- B1 zirconium monocarbide, under an applied pressure of 20 GPa: PBEsol density of states within about 0.2 eV of the Fermi level 0.146 states/eV per atom, Drude plasma energy (mean over directions) 3.363 eV, resistivity times mean free path, ρλ (mean over directions) 28.39 10⁻¹⁶ Ω m²
- CsHgSbSe$_{3}$ (space group Cmc2$_{1}$), biaxial ε$_{∥}$ = -2%, (100) plane: PBE0@PBE theoretical smallest direct gap 2.372 eV; vs lab value: unstrained CsHgSbSe3 (Cmcm): band gap 1.6 eV (powder, diffuse reflectance)
- tin carbide (space group Imm2): r2SCAN (remark: doubtful: it includes the strain energy of another functional's geometry) formation energy 1.04 eV per atom
- silicon carbide (space group R$\bar{3}$m): r2SCAN (remark: without LO-TO splitting) highest zone-center phonon 878 cm⁻¹; vs lab value: SiC (3C (zinc blende), F-43m): highest zone-centre phonon 797.5 cm⁻¹ (292 K, FTIR reflectance)
- Sn$_{3}$Ge$_{7}$ (space group R3m), (0001) biaxial strain, ε$_{∥}$ = +2.25%, ε$_{⊥}$ = 0: PBE mean distance to the nearest neighbour 2.604 Å, shortest distance from Sn to its first shell of neighbours 2.680 Å, longest distance from Sn to its first shell of neighbours 2.810 Å
- NaLaZr$_{2}$O$_{6}$ (space group P4/mmm), under an applied pressure of 2 GPa: PBE volume 13.9 Å³ per atom
- VWS3Te (space group P3m1), on the lattice of TaWS3Te: PBE+D3(BJ) magnetic moment 0.12 μB per atom
- Mg$_{5}$Zn$_{3}$S$_{4}$Se$_{4}$ (space group Cm), in the Cd$_{5}$Zn$_{3}$S$_{4}$Se$_{4}$ lattice: r2SCAN electron effective mass 0.21 electron masses
- InGa$_{4}$AlAs$_{6}$ (space group P3m1), -0.5% strain applied along the [0001] axis: PBEsol (remark: doubtful: the gap is so narrow that the bands may be inverted) electron effective mass 0.03 electron masses
- Fe$_{2}$CoMn (space group Imm2): PET-OMat-S (machine-learned potential) shear modulus (Hill average) 130.6 GPa, Young's modulus (Hill average) 317.4 GPa, Poisson's ratio (Hill average) 0.216, longitudinal speed of sound in a polycrystal 6.293 km/s, transverse speed of sound in a polycrystal 3.789 km/s, elastic Debye temperature 573.4 K
- Ba2RuSnO6 (space group P4/mmm, #123), ε_[100] = +1%, uniaxial: PBE magnetic moment 0.22 μB per atom
- platinum ditelluride, 2D sheet: r2SCAN ionization energy 4.92 eV
- MnPdTe$_{2}$ (space group P$\bar{3}$m1), -1.5% strain applied along the [0001] axis: LDA density of states within about 0.2 eV of the Fermi level 0.561 states/eV per atom, spin polarisation near the Fermi level 5.76 %, largest spin moment on one atom 3.608 μB
- TiTa$_{2}$W$_{3}$ (space group P2/m), biaxial ε$_{∥}$ = -1.2%, (100) plane: r2SCAN density of states within about 0.2 eV of the Fermi level 0.889 states/eV per atom, energy relative to the unstrained cell 5.451 meV/atom, mean in-plane stress, positive in tension -4.147 GPa
- HfTi3O8 (space group Cmmm): LDA theoretical band gap 1.92 eV
- IrCo$_{2}$ (space group P$\bar{3}$m1), biaxial ε$_{∥}$ = +1.6%, (0001) plane: PBEsol density of states within about 0.2 eV of the Fermi level 1.004 states/eV per atom, spin polarisation near the Fermi level -21.07 %, largest spin moment on one atom 1.667 μB, energy relative to the unstrained cell 10.43 meV/atom, mean in-plane stress, positive in tension 8.560 GPa
- CuAu-ordered Ga$_{2}$AsP (space group P$\bar{4}$m2), biaxial ε$_{∥}$ = -3%, (001) plane: PW91 hole mass (harmonic mean over directions) 0.133 m_e, energy relative to the unstrained cell 16.15 meV/atom, mean in-plane stress, positive in tension -4.033 GPa
- WSSe (space group P$\bar{3}$m1), under uniaxial strain of +2% in the [11$\bar{2}$0] direction, other dimensions fixed: GFN1-xTB (tight binding) (remark: doubtful) electron effective mass 0.79 electron masses
- BaAuBi (space group P6$_{3}$/mmc): PBEsol density 9.509 g/cm³, mean distance to the nearest neighbour 3.090 Å, lattice constant a 4.878 Å, lattice constant c 9.209 Å, mean distance from the Au site to its 3 nearest neighbours 2.816 Å; vs lab value: a = 4.886, c = 9.241 Å (diffraction)
- ScGa$_{2}$BN$_{4}$ (space group P3m1): PBEsol volume 10.7 Å³ per atom
- Mn$_{2}$Fe$_{2}$PtNi$_{5}$ (space group P4mm), +0.5% strain applied along the [001] axis: r2SCAN+rVV10 density of states within about 0.2 eV of the Fermi level 0.742 states/eV per atom, spin polarisation near the Fermi level -61.11 %, largest spin moment on one atom 3.658 μB
- LaFeO3 (space group Pm-3m): PBEsol density of states within about 0.2 eV of the Fermi level 0.460 states/eV per atom, spin polarisation near the Fermi level -60.78 %, largest spin moment on one atom 2.314 μB; vs lab value: LaFeO3 (Pnma): ordered moment 4 μB (for Fe, 290 K, neutron powder diffraction)
- marcasite-type iron diselenide, biaxial ε$_{∥}$ = +1%, (010) plane: LDA+U lowest optical phonon at the zone centre (negative if imaginary) 143.7 cm⁻¹
- W$_{6}$AlSiC$_{4}$ (space group P$\bar{6}$m2), under uniaxial strain of +2% in the [1$\bar{1}$00] direction, other dimensions fixed: r2SCAN density of states within about 0.4 eV of the Fermi level 0.584 states/eV per atom